{"formula": "tetragonal ZrPt₃", "sg": "I4/mmm", "xc": "GW (G0W0 from PBEsol)", "computed band-gap energy [eV]": 0.0}
{"formula": "orthorhombic Mg₃Pt₃Zn₂", "sg": "Immm", "xc": "LDA", "electronic DOS in a window of about ±0.2 eV centered on the Fermi energy [states/eV per atom]": 0.245}
{"formula": "orthorhombic Ni₅Al₆", "sg": "Immm", "xc": "HSE06", "enthalpy of formation [eV per atom]": -0.7}
{"formula": "rhombohedral Y₃ScO₆", "sg": "R3̄", "case": "(101̄0) biaxial strain, ε = +1.5%", "xc": "DD-r²SCANH", "computed minimum vertical band gap [eV]": 7.008}
{"formula": "hexagonal Zr₆FeGaSn", "sg": "P6̄", "case": "(0001) biaxial strain, ε = -3%", "xc": "PET-OMAD-S (machine-learned potential)", "strain energy [meV/atom]": 10.16, "average in-plane normal stress (+ tensile, − compressive) [GPa]": -2.096}
{"formula": "RhPdBi", "sg": "P4/nmm", "xc": "r2SCAN", "mean atomic volume [Å^3/atom]": 19}
{"formula": "cubic Mg₆TiO₈", "sg": "Fm3̄m", "xc": "SevenNet-l3i5 (machine-learned potential)", "enthalpy of formation [eV per atom]": -2.8}
{"formula": "orthorhombic AuCuO", "sg": "Cmcm", "xc": "r2SCAN", "enthalpy of formation [eV per atom]": -0.2}
{"formula": "tetragonal ScAsS₄", "sg": "I4̄", "xc": "r2SCAN", "enthalpy of formation [eV per atom]": -0.8}
{"formula": "tetragonal Cu₂MoTe₄", "sg": "I4̄2m", "xc": "rev-vdW-DF2", "unit-cell parameter a [Å]": 5.724, "unit-cell edge length c [Å]": 11.66, "density ρ [g cm⁻³]": 6.374, "average nearest-neighbor distance [Å]": 2.584}
{"formula": "triclinic Co₂Cu₂Ni", "sg": "P1̄", "case": "P1̄-ordered, unlike-pair fraction 50%", "xc": "optPBE-vdW", "remark": "doubtful: it includes the strain energy of another functional's geometry", "relative energy vs. C2/m ordering [meV/atom]": 2.279}
{"formula": "Ba3ZrTi2O9", "sg": "Amm2", "case": "at 12 GPa", "xc": "DD-RSH-CAM", "computed band-gap energy [eV]": 4.7}
{"formula": "tetragonal Sr₂CaPBi", "sg": "P4/mmm", "xc": "PET-OMAD-S (machine-learned potential)", "mean atomic volume [Å^3/atom]": 35}
{"formula": "orthorhombic C₃H₂₀N₄S₁₀", "sg": "Fmm2", "xc": "SevenNet-l3i5+D3(BJ) (machine-learned potential)", "lowest Γ-point phonon frequency excluding acoustic modes (imaginary reported as negative) [cm^-1]": -27.68}
{"formula": "cubic Zr₂Pt₆B", "sg": "Fm3̄m", "xc": "PET-MAD-S 1.6 (machine-learned potential)", "enthalpy of formation [eV per atom]": -0.9}
{"formula": "PdZrF6", "sg": "R-3", "case": "at 6 GPa", "xc": "PBEsol", "computed band-gap energy [eV]": 0.0}
{"formula": "rhombohedral RbFeF₆", "sg": "R3̄", "case": "at the lattice parameters of KFeF₆", "xc": "HSE06", "highest spin moment of any atom [μB]": 2.746}
{"formula": "monoclinic Al₂B₄SbAs₅", "sg": "Cm", "xc": "r2SCAN", "electronic DOS in a window of about ±0.4 eV centered on the Fermi energy [states/eV per atom]": 0.117}
{"formula": "C2N2Se3", "sg": "Pnma", "case": "at 2 GPa", "xc": "LDA", "mean atomic volume [Å^3/atom]": 17, "experimental value": "C2N2Se3 (Pnma) at ambient pressure: volume 21.99 Å³/atom (diffraction)"}
{"formula": "orthorhombic Nb₅VCoCu", "sg": "Pmm2", "xc": "PET-OMat-S (machine-learned potential)", "lowest Γ-point phonon frequency excluding acoustic modes (imaginary reported as negative) [cm^-1]": 95.39}
{"formula": "Ti3V2C3N2", "sg": "I4/mmm", "case": "on the lattice of Hf3V2C3N2", "xc": "PBEsol", "electronic DOS in a window of about ±0.2 eV centered on the Fermi energy [states/eV per atom]": 0.540}
{"formula": "α-PbO2-type magnesium hydride", "case": "-1.6% strain applied along the [010] axis", "xc": "r2SCAN", "effective mass of electrons [m_e]": 0.53}
{"formula": "cubic LiScNiSi", "sg": "F4̄3m", "xc": "MACE-MPA-0 (machine-learned potential)", "VRH shear modulus G [GPa]": 80.71, "polycrystalline Young's modulus (Hill) [GPa]": 194.8, "elastic constant C11 [GPa]": 186.3, "elastic constant C12 [GPa]": 72.95, "elastic constant C44 [GPa]": 102.3, "Hill-averaged Poisson ratio": 0.207}
{"formula": "tetragonal Ba₂Mg₅Si₃", "sg": "P4mm", "xc": "PET-MAD-S 1.6 (machine-learned potential)", "VRH shear modulus G [GPa]": 33.31, "polycrystalline Young's modulus (Hill) [GPa]": 78.56, "elastic constant C11 [GPa]": 83.01, "elastic constant C12 [GPa]": 16.29, "elastic constant C13 [GPa]": 23.21, "elastic constant C33 [GPa]": 76.01}